DFT results

compound	symmetry	system	method	remark	result	measured
Tl3AsSeS2	Cm	-	PET-OMAD-S (machine-learned potential)	-	elastic Debye temperature 127.5 K	-
TaNb2MoS8	Pmm2	neutral S vacancy (site 2 of 4), 24-atom cell, from the pure elements	SevenNet-l3i5 (machine-learned potential)	doubtful: it includes the strain energy of another functional's geometry	defect formation energy 1.95 eV	-
Zr2NiAl8	P4/mmm	-	DFT-r2SCAN	-	lattice constant a 4.096 Å; lattice constant c 10.77 Å	-
Pb5SnS2Te4	Pm	Sb dopant on a Pb site (site 3 of 5), 1 in 10	DFT-r2SCAN	-	lattice constant a 7.668 Å; lattice constant b 4.497 Å; lattice constant c 11.08 Å; mean distance from the doped site to its 6 nearest neighbours 3.136 Å; change in volume per atom -0.369 %	-
Ti3Co2Pd2As4	Pm	-	DFT-r2SCAN	-	density of states within about 0.4 eV of the Fermi level 0.632 states/eV per atom	-
zinc orthotitanate (Zn2TiO4)	P4_322	Ta dopant on a Ti site, 1 in 4	DFT-HSE06	doubtful: it includes the strain energy of another functional's geometry	substitution energy 1.62 eV	-
AlB2-type manganese diboride	-	Y dopant on a Mn site, 1 in 8	DFT-r2SCAN	-	density of states within about 0.4 eV of the Fermi level 0.229 states/eV per atom; spin polarisation near the Fermi level -0.09 %; net spin moment of the cell 2.379 μB; largest spin moment on one atom 3.452 μB	-
Al5InGa2P2As6	Cm	-	DFT-PBEsol	-	energy of formation -0.39 eV per atom	-
LaPtRhGe2	P4/nmm	(100) surface, 8.5 Å film	BEEF-vdW	-	work function 4.20 eV	-
Pb3Sn2S2Te3	Cm	-	PET-OMAD-S (machine-learned potential)	-	lowest optical phonon at the zone centre (negative if imaginary) 31.83 cm⁻¹	-
TiV	P4/nmm	Nb dopant on a Ti site, 1 in 16	DFT-r2SCAN	-	substitution energy -0.06 eV	-
Rh3Pt	P6_3/mmc	-	HSE12s	-	density of states within about 0.4 eV of the Fermi level 1.491 states/eV per atom	-
Pd4Au5	I4/mmm	(100) surface, 8.5 Å film	DFT (LDA)	doubtful: it includes the strain energy of another functional's geometry	surface energy 1.95 J/m²	-
BeZn3S2Se2	R3m	(11-20) surface, 9.5 Å film	SG4	doubtful: it includes the strain energy of another functional's geometry	surface energy 0.42 J/m²	-
KNa2PO3S	Cm	Sb dopant on a S site, 1 in 4	DFT-r2SCAN	-	net spin moment of the cell 1 μB; largest spin moment on one atom 0.294 μB	-
FeSi-type RuSi	P213	-	DFT-HSE06	-	calculated widest gap near the Fermi level 0.779 eV; calculated gap between filled and empty levels 0.779 eV	band gap 0.31 eV (activated resistivity)